crystal; symmetry; case; theory; remark; result; measured
tetragonal Sr₁₅LaCr₁₅TaO₆₄; #81; -; HSE06; -; computed bandgap energy 3.2 eV; -
trigonal LaGaSn; #156; -; r2SCAN; -; bulk modulus B 61 GPa; -
orthorhombic Na₂Ge₂O₅; #46; -; r2SCAN; -; "elastic shear modulus 74 GPa; Young's modulus 186 GPa"; -
monoclinic Sc₃C₂; #12; -; r2SCAN; -; bulk modulus B 105 GPa; -
RbPt2RhSe6; P-31m; -; HSE06; -; computed minimum direct energy gap 2.05 eV; -
orthorhombic Y₃Ge₅Br(001) slab; #59; -; r2SCAN+rVV10; -; WF 3.4 eV; -
orthorhombic ordered Hf₀.₅Zr₀.₅O₂(011) slab; #19; -; r2SCAN; -; surface energy σ 1.6 J/m^2; -
Cs3LiGe4O10; P-421m; (101) surface; r2SCAN; -; surface energy σ 0.6 J/m^2; -
cubic CmZrO₄; #227; -; r2SCAN; -; "maximum atomic magnetic moment μ_max 5.73 μB; saturation magnetic polarisation Js 0.00 T; magnetic energy difference ΔE = E_other − EFM (lowest-energy other order) -25 meV per magnetic atom"; -
tetragonal YCu₃O₆; #88; -; HSEsol; -; average volume per atom 11 Å³ per atom; -
Mg25SnSe27; I4mm; -; r2SCAN+rVV10; -; "ρ_calc 4.31 g cm⁻³; cohesive energy Ec 3.69 eV atom⁻¹"; -
low cristobalite (SiO₂); -; -; r2SCAN; -; "elastic shear modulus 43 GPa; Young's modulus 65 GPa"; shear modulus = 39.1 GPa (α-cristobalite, 298 K, Voigt-Reuss-Hill average), Young's modulus = 65.2 GPa (single crystal, Brillouin scattering)
B-Ta₂O₅; -; -; the study of doping limits (r2SCAN, against HSE06's band edges); -; "upper limit of the Fermi level under n-type doping, measured down from the CBM -0.47 eV; EF − EV at the p-type doping limit 1.74 eV"; -
triclinic Pm₃₁YbN₃₁S; #2; -; HSEsol; -; average volume per atom 16 Å³ per atom; -
cubic Sc₂Fe₃Co; #215; -; r2SCAN; -; "ρ_calc 6.07 g cm⁻³; E_hull (compound itself excluded from the hull) 14 meV/atom; cohesive energy Ec 4.70 eV atom⁻¹; electronic DOS g(EF) 0.34 per eV per atom"; -
orthorhombic V₂Pd; #69; -; r2SCAN; -; magnetic moment 0.0 μB per atom; -
orthorhombic Ni₄CuZnSi₇; #74; -; r2SCAN; -; "elastic shear modulus 52 GPa; Young's modulus 140 GPa"; -
orthorhombic ordered Mg₀.₂Zn₀.₈O(110) slab; #33; -; r2SCAN; -; surface energy σ 1.2 J/m^2; -
rhombohedral Li₂TlMgSbSe₄(0001) slab; #160; -; r2SCAN+rVV10; may be polar; surface energy σ 0.4 J/m^2; -
YNi4Zn; Cmmm; -; r2SCAN; -; "elastic shear modulus 68 GPa; Young's modulus 178 GPa"; -
Ba3SrGe2; P21/m; (001) surface; r2SCAN; -; surface energy σ 0.5 J/m^2; -
tetragonal Pr₂Y₃Pt₂Bi; #121; -; PBEsol; -; "elastic shear modulus 21 GPa; Young's modulus 55 GPa"; -
half-Heusler TiPtGe; #216; interstitial hydrogen atom; r2SCAN; in a cell of 12 atoms, may include the filling of a band; Eb of one added H atom -1.72 eV; -
Ga4Al2O9; C2/m; -; HSE06; -; average volume per atom 10 Å³ per atom; -